[DFT-LDA] MgGaB2C2 in Pmm2, No. 25: density of states N(E) averaged over approximately EF ± 0.2 eV = 0.174 states/eV per atom
[DFT (PBE)] ordered PdNiSi0.5Ge1.5 in Pm, No. 6, (001) plane strained biaxially by -3%: volume = 14.4 A^3/atom
[SevenNet-l3i5+D3(BJ) (machine-learned potential)] YInGa2O6 in P-3m1, No. 164: enthalpy of formation = -2.28 eV per atom
[DFT (PBEsol)] Pb2HfNbO6 in P4/mmm, +2.25% biaxial strain in the (100) plane: volume = 14.0 A^3/atom
[DFT (PBE)] CoPtAl2 in Fm-3m, No. 225: c12 = 141.6 GPa, c44 = 103.6 GPa, maximum site-projected spin moment = 1.020 μB, Poisson's ratio (Voigt–Reuss–Hill average) = 0.307, polycrystalline longitudinal sound velocity = 5.383 km/s, transverse elastic wave velocity in the polycrystal = 2.839 km/s
[DFT-LDA] ordered MgS0.2Te0.8 in R3m, No. 160: volume = 30.6 A^3/atom
[DFT (PBEsol)] Pb2ZrNbO6 in P4mm, No. 99, (001)-plane biaxial strain: +2.4%, cell clamped out of plane: density of states N(E) averaged over approximately EF ± 0.2 eV = 0.293 states/eV per atom, strain energy = 14.12 meV/atom, direction-averaged in-plane stress σip (positive for tension) = 6.803 GPa
[HSE06@PBE] ordered CaBr0.5I1.5 in P3m1, No. 156: theoretical bandgap energy = 4.85 eV
[rVV10] ottemannite Sn2S3 in Pnma (remark: doubtful): electron effective mass m* = 0.54 mₑ
[HSE03] NiO in P63/mmc: theoretical bandgap energy = 4.04 eV; vs expt.: NiO (rocksalt, Fm-3m): band gap 4.2 eV
[DFT (PBEsol)] ZrN in Fm-3m, on the lattice of NbN: K0 = 436 GPa; vs expt.: unstrained ZrN (Fm-3m): bulk modulus 248 GPa
[RPBE] B2 YRh in Pm-3m: intraband plasma frequency ωp (isotropic average) = 4.127 eV, product of resistivity and electron mean free path, averaged over directions = 15.41 10⁻¹⁶ Ω m²
[MACE-MPA-0 (machine-learned potential)] ordered In0.5Al0.25Ga0.25P0.25As0.75 in R3m, No. 160: volume = 25.7 A^3/atom
[DFT-LDA] ordered Si0.375Ge0.625 in P-43m, No. 215, (001) plane strained biaxially by +1% (remark: without LO-TO splitting): top zone-centre optical mode = 405 cm^-1
[revTPSS] ordered Ca0.5Sr0.5TiO3 in P4/mmm, No. 123 (remark: doubtful: it includes the strain energy of another functional's geometry): enthalpy of formation = -3.15 eV per atom
[DFT (PBEsol)] ordered ZnSn0.5Ge0.5O3 in R3, No. 146, (0001) plane strained biaxially by +0.8%: relative change in the (0001) interplanar spacing = -0.715 %
[r2SCAN+rVV10] Hf2N in P42/mnm, No. 136: density of states N(E) averaged over approximately EF ± 0.2 eV = 0.388 states/eV per atom
[DFT (PBEsol)] CdZnGeO4 in Imma, No. 74, (010) plane strained biaxially by +0.5%: volume = 11.6 A^3/atom
[DFT-LDA] KBiHf2O6 in I-42m, No. 121: hole eff. mass (directional harmonic avg.) = 1.502 mₑ
[SevenNet-0 (machine-learned potential)] ordered Zr0.5Ti0.5Si2 in Amm2, No. 38, (001) plane strained biaxially by -1.2%: volume = 15.6 A^3/atom
[DFT (PBE)] C in Fd-3m, No. 227, (001) plane strained biaxially by -1%: density = 3.559 g/cc, nearest-neighbor distance averaged over all atoms = 1.538 Å, shortest C–X distance (X in the first shell) = 1.538 Å, d_max from C to its first coordination shell = 1.538 Å, relative change in the (001) interplanar spacing = 0.242 %; vs expt.: unstrained C (diamond, Fd-3m): density 3.5 g/cm³ (300 K)
[HSE06 hybrid DFT] PbBr2 in Cmce, +1% biaxial strain in the (001) plane: theoretical bandgap energy = 3.37 eV; vs expt.: unstrained PbBr2 (Pnma): band gap 4.1 eV (8 K, two-photon excitation spectroscopy)
[DFT (PBE)] NaBaIn3P4 in P-43m, No. 215: volume = 29.9 A^3/atom
[PBE+U] RbZnCrF6 in Imma: cell parameter a = 7.320 Å, lattice parameter b = 7.445 Å, cell parameter along the c axis = 10.58 Å